Calculated properties

Crystal & Symmetry & Case & measured & Functional & Mean atomic volume [Å3/atom] \\
\hline
CdHgO$_{2}$ & P4/mmm, #123 & superlattice with a 3 + 3 repeat & CdHgO2 (C2/m): volume = 15.04 Å³/atom (diffraction) & PET-OMat-S (machine-learned potential) & 14.4 \\